DFT results

Li4 O8 Se1 Te1 (Amm2, #38), biaxial ε∥ = +1.5%, (001) plane by MACE-MPA-0+D3(BJ) (machine-learned potential) => cell volume per atom 11.6 Å^3/atom
Sc2InGaO6 (R3) by LDA => enthalpy of formation -2.90 eV per atom
NiSeO3F (P21/c) by PBE+U => total magnetic moment per atom 0.17 Bohr magnetons per atom
RhO2 (rhodium(IV) oxide) (Fm-3m, #225) by PBEsol (remark: doubtful) => enthalpy of formation -0.61 eV per atom; vs lab value: RhO2 (P42/mnm): formation enthalpy = -245 kJ/mol (extrapolated from measurements at 850 to 1,050 K, at 298 K, from a solid-state electrochemical cell's emf)
Au2 In1 Sb1 (P21/m, #11) by MACE-MPA-0 (machine-learned potential) => enthalpy of formation -0.13 eV per atom
N2 O1 Zr2 (P21/m, #11), biaxial ε∥ = -3%, (001) plane by PBE0@PBE => calculated Eg 2.83 eV
B1 Mn1 O3 (R-3c, #167) by r2SCAN => N(E) within ~0.2 eV of EF 0.224 states/eV per atom, near-EF spin polarization 100 %, largest local magnetic moment (spin contribution) 3.859 μB
ordered Ga0.5Al0.5Ru (Fm-3m, #225) by PET-OMat-S (machine-learned potential) (remark: without LO-TO splitting) => ω_max(Γ) 303 cm-1
Lu2 Ni1 S6 Si1 (P4/mmm, #123) by PBE (remark: doubtful: it includes the strain energy of another functional's geometry) => enthalpy of formation -0.80 eV per atom
Cd1 Se1 Sn1 Te1 (P4/nmm, #129) by r2SCAN (remark: doubtful: it includes the strain energy of another functional's geometry) => enthalpy of formation -0.40 eV per atom
Co1 Ge1 Mg1 O4 (Imma, #74), biaxially strained by +1% in the (010) plane, cell otherwise fixed by HSE06 => calculated Eg 3.23 eV
K2PbO3 (potassium metaplumbate) (Cmcm, #63) by r2SCAN => cell volume per atom 18.8 Å^3/atom; vs lab value: K2PbO3 (P63/mcm): volume = 15.87 Å³/atom (diffraction)